Simulation summary

crystal; space group; case; functional; remark; result; lab value
Cr₂FeGaN (chromium iron gallium nitride); P4/mmm, #123; +2.4% biaxial strain in the (001) plane, other dimensions held; PBEsol+DMFT; -; "largest lasting moment of a d shell in the paramagnet 1.185 μB; largest instantaneous moment of a d shell 2.295 μB; mass enhancement of the quasiparticles 2.931"; -
Ga₂Se₃ (gallium selenide); Pnma, #62; on the lattice of Sb2Se3; PBE0-1/3; doubtful; "refractive index at 193 nm 2.686; extinction coefficient at 193 nm 1.503"; unstrained Ga2Se3 (F-43m): refractive index = 2.7 (Wemple-DiDomenico fit to the index from reflectance below the gap)
beta-quartz-type AlPO₄; -; -; DFT-PBEsol; -; mean electron effective mass 0.54 m_e; -
α-oxygen (O); -; -4.5% biaxial strain in the (100) plane; rVV10; -; "lattice constant a 5.903 Å; lattice constant b 3.201 Å; lattice constant c 4.049 Å; density 1.613 g/cm³; mean distance to the nearest neighbour 1.228 Å; shortest distance from O to its first shell of neighbours 1.228 Å"; unstrained O2 (α, C2/m): density = 1.53 g/cm³ (crystallographic)
Sn3Pb3C4Ge2; Pmm2; -; DFT-r2SCAN; -; "density 7.624 g/cm³; mean distance to the nearest neighbour 2.357 Å; lattice constant a 3.849 Å; lattice constant b 3.937 Å; lattice constant c 16.83 Å; mean distance from the Pb site to its first shell of neighbours 2.345 Å"; -
Ti₂CuAl intermetallic; Pmmm, #47; -; DFT-r2SCAN; -; density of states within about 0.2 eV of the Fermi level 0.779 states/eV per atom; -
Sc₅In₄Sn intermetallic; P4/mmm, #123; -; DFT-r2SCAN; -; "density 5.940 g/cm³; mean distance to the nearest neighbour 3.128 Å; lattice constant a 3.250 Å; lattice constant c 21.25 Å; mean distance from the Sn site to its 12 nearest neighbours 3.170 Å"; -
CdSb₄Te₇; P-3m1, #164; on the lattice of MgSb4Te7; DFT-HSE06; -; calculated smallest direct gap 0.504 eV; -
Hf₂Mn₃Ga intermetallic; R-3m, #166; at 20 GPa; DFT-r2SCAN; -; change in volume -8.182 %; -
SrCaF₄ (strontium calcium fluoride); Cmcm, #63; -; DFT-HSE06; -; calculated band gap 7.44 eV; -
AlPb₂TaO₆ (aluminum lead tantalum oxide); Fm-3m, #225; -; DFT-PBEsol; -; formation energy -2.28 eV/atom; -
FrRb₂TaTe₄ (francium rubidium tantalum telluride); P-42m, #111; P222 order with 67% unlike pairs; DFT-r2SCAN; -; mean electron effective mass 0.83 m_e; -